With DFT-HSE06, we obtain for AgTiIO6 in P312 a calculated lowest direct bandgap of 2.23 eV. With DFT-HSE06, we obtain for Bi2Cr3O12 in C2/c a calculated lowest direct bandgap of 2.45 eV and a calculated SOC-corrected band gap of 2.30 eV. With DFT-HSE06, we obtain for Zn<sub>2</sub>NCl in Pna2<sub>1</sub> a calculated lowest direct bandgap of 3.61 eV. Measurements on it find a band gap of 3.21 eV. Calculations on CuCd<sub>3</sub>InS<sub>5</sub> in C2 with DFT-HSE06 yield a calculated lowest direct bandgap of 1.11 eV and a calculated SOC-corrected band gap of 1.10 eV. Calculations on Mg10Al3O4(NH)2(CN2)8F in R3m with DFT-HSE06 yield a calculated lowest direct bandgap of 1.70 eV. With DFT-HSE06, we obtain for Ca<sub>3</sub>YO<sub>3</sub>N in I-42m a calculated lowest direct bandgap of 3.30 eV. Calculations on Zn<sub>4</sub>Sb<sub>2</sub>O<sub>9</sub> in P-3c1 with DFT-HSE06 yield a calculated lowest direct bandgap of 3.42 eV, a calculated SOC-corrected band gap of 3.15 eV, a density ρ of 6.55 g/cm^3 and an energy above the convex hull of competing phases of 50 meV/atom. Calculations on Nb<sub>4</sub>O<sub>9</sub>(O<sub>2</sub>) in P1 with DFT-HSE06 yield a calculated lowest direct bandgap of 3.21 eV and a calculated SOC-corrected band gap of 3.21 eV. Calculations on Li2CdSiSe4 in P-421m with DFT-HSE06 yield a calculated lowest direct bandgap of 3.14 eV and a calculated SOC-corrected band gap of 2.96 eV. Calculations on magnesium metastannate in Ibca (spin-restricted) with DFT-HSE06 yield a calculated lowest direct bandgap of 4.01 eV and a density ρ of 5.56 g/cm^3. Calculations on Ca3PbO in P63/mmc with DFT-HSE06 yield a calculated lowest direct bandgap of 0.82 eV, a calculated SOC-corrected band gap of 0.52 eV, a density ρ of 4.81 g/cm^3 and an energy above the convex hull of competing phases of 22 meV/atom. Calculations on rocksalt thallium chloride with DFT-HSE06 yield a calculated lowest direct bandgap of 3.03 eV and a calculated SOC-corrected band gap of 2.81 eV. In experiments on TlCl (Pm-3m), the smallest direct gap is 3.42 eV and the band gap is 3.2 eV (single crystal, luminescence excitation spectra). With DFT-HSE06, we obtain for Ta2Co2GaSb in P-4m2 a calculated lowest direct bandgap of 1.06 eV. Calculations on K<sub>2</sub>Cu<sub>2</sub>HfTe<sub>4</sub> in C222 with DFT-HSE06 yield a calculated lowest direct bandgap of 2.18 eV. Calculations on Li<sub>4</sub>Mg<sub>24</sub>Zn<sub>8</sub>Hf<sub>3</sub>O<sub>40</sub> in P1 with DFT-HSE06 yield a calculated lowest direct bandgap of 5.12 eV. Calculations on Cs<sub>4</sub>MgS<sub>3</sub> in P-1 with DFT-HSE06 yield a calculated lowest direct bandgap of 2.78 eV and a calculated SOC-corrected band gap of 2.78 eV. Calculations on Cs<sub>4</sub>Na<sub>3</sub>CaBiTe<sub>3</sub> in C2/m with HSE06+D3 yield a calculated lowest direct bandgap of 2.07 eV, a calculated SOC-corrected band gap of 1.69 eV, a density ρ of 4.43 g/cm^3 and an energy above the convex hull of competing phases of 14 meV/atom. Calculations on Cs<sub>5</sub>AgP<sub>2</sub> in P6<sub>3</sub>/mmc with DFT-HSE06 yield a calculated lowest direct bandgap of 1.17 eV and a calculated SOC-corrected band gap of 0.79 eV. With DFT-HSE06, we obtain for gallium tantalate in C2/m a calculated lowest direct bandgap of 6.12 eV. Calculations on NiTiF8 in C2/m with DFT-HSE06 yield a calculated lowest direct bandgap of 2.40 eV. Calculations on LaGdUO6 in C2/m with DFT-HSE06 yield a calculated lowest direct bandgap of 3.22 eV. With DFT-HSE06, we obtain for LiCu<sub>3</sub>HfS<sub>4</sub> in P-43m a calculated lowest direct bandgap of 3.26 eV and a calculated SOC-corrected band gap of 3.13 eV. Calculations on CsKAgSeCl in Cmc2<sub>1</sub> with r2SCAN+rVV10 yield a calculated lowest direct bandgap of 0.94 eV. With DFT-HSE06, we obtain for TiSn<sub>3</sub>O<sub>8</sub> in Pmm2 a calculated lowest direct bandgap of 3.49 eV.